Relaxed structures from a DFT study of InP (F-43m) with Sc on 1.56% of the In sites (3.1×10²⁰ cm⁻³); periodic array of neutral dopants, at the undoped r2SCAN+rVV10 lattice

They can include metastable forms, forms that only their symmetry keeps from distorting, and reference structures, such as a clean host or a free molecule. Many lattices were held, and may come from another functional.

A doped cell (63 In, 64 P and 1 Sc atoms), relaxed in r2SCAN on the undoped crystal's lattice:
128
Lattice="0 11.7714 11.7714 11.7714 0 11.7714 11.7714 11.7714 0" pbc="T T T"
Sc 0 0 0
In 2.947 2.947 0.005
In 8.824 8.824 0.005
P 1.472 1.472 1.472
P 4.419 4.419 1.472
P 7.352 7.352 1.472
P 10.299 10.299 1.472
In 2.947 0.005 2.947
In 0.005 2.947 2.947
In 11.766 8.824 2.947
In 8.824 11.766 2.947
P 4.419 1.472 4.419
P 1.472 4.419 4.419
P 7.357 4.414 4.414
P 4.414 7.357 4.414
P 10.299 7.352 4.419
P 7.352 10.299 4.419
P 13.243 10.3 4.413
P 10.3 13.243 4.413
In 5.886 5.886 5.886
In 8.829 8.829 5.887
In 14.714 8.829 5.884
In 11.771 11.771 5.883
In 8.829 14.714 5.884
In 14.713 14.713 5.887
P 7.352 1.472 7.352
P 4.414 4.414 7.357
P 10.299 4.419 7.352
P 1.472 7.352 7.352
P 7.357 7.357 7.357
P 13.245 7.358 7.358
P 4.419 10.299 7.352
P 10.301 10.301 7.357
P 16.184 10.298 7.358
P 7.358 13.245 7.358
P 13.242 13.242 7.357
P 10.298 16.184 7.358
In 8.824 0.005 8.824
In 11.766 2.947 8.824
In 8.829 5.887 8.829
In 14.714 5.884 8.829
In 0.005 8.824 8.824
In 5.887 8.829 8.829
In 11.772 8.829 8.829
In 17.659 8.829 8.829
In 2.947 11.766 8.824
In 8.829 11.772 8.829
In 14.714 11.771 8.829
In 5.884 14.714 8.829
In 11.771 14.714 8.829
In 17.656 14.713 8.829
In 8.829 17.659 8.829
In 14.713 17.656 8.829
P 10.299 1.472 10.299
P 7.352 4.419 10.299
P 13.243 4.413 10.3
P 4.419 7.352 10.299
P 10.301 7.357 10.301
P 16.184 7.358 10.298
P 1.472 10.299 10.299
P 7.357 10.301 10.301
P 13.243 10.3 10.3
P 19.13 10.3 10.3
P 4.413 13.243 10.3
P 10.3 13.243 10.3
P 16.185 13.242 10.301
P 7.358 16.184 10.298
P 13.242 16.185 10.301
P 10.3 19.13 10.3
In 8.824 2.947 11.766
In 11.771 5.883 11.771
In 2.947 8.824 11.766
In 8.829 8.829 11.772
In 14.714 8.829 11.771
In 5.883 11.771 11.771
In 11.771 11.771 11.771
In 17.659 11.771 11.771
In 8.829 14.714 11.771
In 14.714 14.714 11.772
In 11.771 17.659 11.771
In 17.657 17.657 11.778
P 10.3 4.413 13.243
P 7.358 7.358 13.245
P 13.242 7.357 13.242
P 4.413 10.3 13.243
P 10.3 10.3 13.243
P 16.185 10.301 13.242
P 7.357 13.242 13.242
P 13.243 13.243 13.243
P 19.13 13.243 13.243
P 10.301 16.185 13.242
P 16.184 16.184 13.245
P 13.243 19.13 13.243
In 8.829 5.884 14.714
In 14.713 5.887 14.713
In 5.884 8.829 14.714
In 11.771 8.829 14.714
In 17.656 8.829 14.713
In 8.829 11.771 14.714
In 14.714 11.772 14.714
In 5.887 14.713 14.713
In 11.772 14.714 14.714
In 17.659 14.714 14.714
In 8.829 17.656 14.713
In 14.714 17.659 14.714
P 10.298 7.358 16.184
P 7.358 10.298 16.184
P 13.242 10.301 16.185
P 10.301 13.242 16.185
P 16.184 13.245 16.184
P 13.245 16.184 16.184
P 19.128 16.186 16.186
P 16.186 19.128 16.186
In 8.829 8.829 17.659
In 14.713 8.829 17.656
In 11.771 11.771 17.659
In 17.657 11.778 17.657
In 8.829 14.713 17.656
In 14.714 14.714 17.659
In 11.778 17.657 17.657
In 17.657 17.657 17.657
In 23.537 17.657 17.657
In 17.657 23.537 17.657
P 10.3 10.3 19.13
P 13.243 13.243 19.13
P 16.186 16.186 19.128
P 19.128 19.128 19.128
In 17.657 17.657 23.537
